Simulation summary

| Compound | Symmetry | Case | lab value | Theory | Work function [eV] |
|---|---|---|---|---|---|
| Cr3NiO24S6 | R3 | (0001) surface plane, terminated by Cr over 3 O | - | r²SCAN | 7.36 |
| AuCoNSr2 | P4/mmm | (001) surface plane, terminated by Sr2N over CoAu | - | r²SCAN | 2.60 |
| InMg4Sn5 | P4/mmm | (100) surface plane, terminated by 5 Sn over Mg4In | - | r²SCAN | 4.22 |
| Ti | Fmmm | (111) surface plane, terminated by Ti over Ti | Ti (P63/mmc): work function 4.09 eV (mean of literature values) | r²SCAN | 4.34 |
| Cu3Ti2 | P4/nmm | (101) surface plane, terminated by a half-occupied layer of Cu over TiCu | - | r²SCAN | 3.76 |
| B2Co3Zr | R-3m | (10-11) surface plane, terminated by a half-occupied layer of Co over 2 B | - | r²SCAN | 4.57 |
| CoGaHf | P-62m | (11-20) surface plane, terminated by a half-occupied layer of Ga over 2 Ga | - | r²SCAN | 4.32 |
| Pd16S7 | I-43m | (110) surface plane, terminated by a half-occupied layer of Pd over Pd | - | r²SCAN | 5.20 |
| Al8LaMn4 | I4/mmm | (110) surface plane, terminated by 2 Al over 2 Al and 2 Mn | - | r²SCAN | 4.05 |
| Y2Zr3Zn2 | R3m | (0001) surface, ending in Zn over Y | - | r²SCAN | 3.74 |
| LaIn3 | Pm-3m | (110) surface, ending in LaIn over 2 In | - | r²SCAN | 2.99 |
| AuSiY | P63/mmc | (10-10) surface plane, terminated by Au (out of AuSi) over Si (out of AuSi) and 2 Y | - | r²SCAN | 4.11 |
| La5O12Ti2 | C2/m | (001) surface plane, terminated by La over 2 O | - | r²SCAN | 3.31 |
| AsPd3 | I-4 | (101) surface plane, terminated by As over Pd and Pd | - | r²SCAN | 4.86 |
| S5Ta | P21/m | (001) surface plane, terminated by 2 S over S | - | r2SCAN+rVV10 | 4.94 |
| Zr2S | Pnnm | (010) surface, ending in S (out of ZrS) over half a plane of Zr, Zr (out of ZrS), S, Zr, Zr2S, Zr, Zr, Zr2S, Zr, S, ZrS, 2 Zr, ZrS and S | - | r²SCAN | 3.53 |
| CsCl-type RuV | - | (100) surface plane, terminated by a half-occupied layer of Ru over V | - | r²SCAN | 3.65 |
| V6O11 | P-1 | (103) surface, ending in half a plane of O over half a plane of O, 2 O and 2 O | - | r²SCAN | 5.02 |
| D022-Ga3Ti | - | (112) surface plane, terminated by Ga3Ti over Ga3Ti | - | r²SCAN | 4.14 |
| Ba2LaFe3O9 | P-3m1 | (01-12) surface, ending in half a plane of O over BaFeO and 2 O | - | r²SCAN | 4.31 |
| NdRhSi2 | Cmcm | (010) surface, ending in Rh over 2 Si | - | r²SCAN | 4.30 |
| AsInPd5 | P4/mmm | (100) surface plane, terminated by a half-occupied layer of Pd2In over Pd3As | - | r²SCAN | 4.46 |
| Na | Im-3m | (211) surface, ending in Na over Na | Na (Im-3m): work function 2.75 eV (very pure sample) | r²SCAN | 2.73 |
| gamma-MoTe2 | - | (001) surface plane, terminated by Te over Te and Mo | MoTe2 (2H, P63/mmc): work function 4.8 eV ((001) face, 300 K, photoelectron spectroscopy) | r2SCAN+rVV10 | 4.76 |
| GaInN2Ti4 | P-6m2 | (10-11) surface plane, terminated by Ga over Ti and N | - | r²SCAN | 4.02 |
| CeMnSi2 | Cmcm | (150) surface, ending in Mn over 2 Si | - | r²SCAN | 3.72 |
| As2CdSn2 | R-3m | (0001) surface plane, terminated by Sn over As | - | r2SCAN+rVV10 | 4.48 |
| Al2Eu3P4 | C2/c | (101) surface plane, terminated by Al over P | - | r²SCAN | 2.80 |
| BiS3Sc6 | P21/m | (10-1) surface plane, terminated by Bi (out of BiSc) over Sc | - | r²SCAN | 3.65 |
| Au3BaGe | P4/nmm | (100) surface plane, terminated by BaAuGe over 2 Au | - | r²SCAN | 2.99 |
| Pr5GeSi2 | I4/mcm | (110) surface, ending in Si over Pr4Si2 | - | r²SCAN | 3.48 |
| GeHgTe | P3m1 | (10-10) surface plane, terminated by a half-occupied layer of Ge over Hg | - | r2SCAN+rVV10 | 4.23 |